DFT results

barium strontium oxide Ba$_3$Sr$_4$O$_7$ (Immm) by r²SCAN+rVV10 → net magnetization 0.00 μB per atom
yttrium bismuth vanadium oxide YBiV$_2$O$_8$ (I$\bar{4}$m2) by HSE06 (on a learned potential's structures, which DFT didn't relax again where its forces were small, with any size correction from that potential's own relaxations, and in HSE06's lattice) → lowest barrier to long-range interstitial Cu migration with the HSE06 hybrid functional 0.064 eV
yttrium sulfide Y$_5$S$_2$ (C2/c) by r²SCAN → bulk modulus B 56 GPa
potassium dysprosium zinc selenide KDyZnSe$_3$ (Cmcm), (011)-oriented surface by r²SCAN+rVV10 → surface energy γ 0.53 J m-2
ZrCoCu (Cmcm), (130) surface, no spin by r²SCAN → surface energy γ 1.84 J m-2
orthorhombic Lu$_2$Mo$_3$O$_{12}$, point defect K$_{i}$ by r²SCAN → relaxation volume of one K interstitial 2.5 Å^3, change in total cell magnetisation on addition of one potassium atom 0.96 μ_B
Cs$_3$RbCu$_4$(SO$_4$)$_8$ (P$\bar{1}$) by r²SCAN+U → heat of formation -1.49 eV per atom
LiGe3AsTe5 (R3m) by HSE06+D3 → heat of formation -0.21 eV per atom
magnesium zinc telluride MgZn$_4$Te$_5$ (P3m1) by the study of doping limits (r²SCAN+rVV10, against HSE06's band edges) → n-type Fermi-level limit below E$_C$ 0.413 eV
Ru4Rh5 (I4/mmm) by r²SCAN → heat of formation 0.02 eV per atom
indium gallium oxide In$_2$Ga$_4$O$_9$ (P$\bar{3}$c1) by HSE → computed minimum vertical gap between the valence and conduction bands 3.78 eV
Gd$_2$Ti$_2$O$_7$ pyrochlore by r²SCAN → degree of elongation of the equilibrium particle shape 1, ECS flatness 1, area-weighted mean surface energy from the Wulff construction 1.244 J m-2, formation energy of a 5 nm nanoparticle -3.470 eV per atom, degree of sphericity of the equilibrium crystal habit 0.93
Ca2GaSbN4 (Pmn21) by HSE → computed minimum vertical gap between the valence and conduction bands 2.23 eV, computed band gap with SOC 2.16 eV, crystal density 4.46 g cm⁻³, energy above the convex hull of competing phases 198 meV/atom
fct CoPt(101), slab: large by RPBE → CO adsorption energy (RPBE) -1.22 eV
thortveitite-type Lu$_2$Si$_2$O$_7$ by an estimate of Ce³⁺'s light (PBEsol ΔSCF and a learned potential's force constants) → estimated Stokes shift for trivalent cerium 0.13 eV, estimated FWHM of each of the two Ce³⁺ emission bands at room temperature 156 meV
intermetallic LaZn$_4$Ga$_3$ (P4/mmm) by r²SCAN+rVV10 → crystal density 6.93 g cm⁻³, energy above the convex hull of competing phases 20 meV/atom, cohesive energy per atom 2.88 eV per atom, N(E$_F$) 0.23 per eV per atom
lanthanum molybdenum oxide LaMoO$_4$ (P2$_1$/c) by HSE → cell volume per atom 13.3 Å^3/atom
MgSnSb2 (I-42d) by HSE → cell volume per atom 34.6 Å^3/atom
Ag$_4$TeSe$_5$ (P$\bar{1}$) by r²SCAN+rVV10 → heat of formation -0.04 eV per atom
tantalum chromium nitride Ta$_3$Cr$_3$N (Fd$\bar{3}$m) by r²SCAN → heat of formation -0.41 eV per atom
B33 ZrNi (Cmcm), (010) surface by r²SCAN (remark: on (010), with the saddle 0.36 eV below the gas) → r2SCAN NH$_3$(g) dissociative chemisorption barrier 0.00 eV
intermetallic Ti$_6$InBi (Pm$\bar{3}$) by r²SCAN → heat of formation -0.20 eV per atom
Y$_5$GeS$_4$ (I4/m) by r²SCAN+rVV10 → heat of formation -2.12 eV per atom
potassium molybdenum oxide K$_2$Mo$_2$O$_7$ (P$\bar{1}$), (012)-oriented surface by r²SCAN → surface energy γ 0.27 J m-2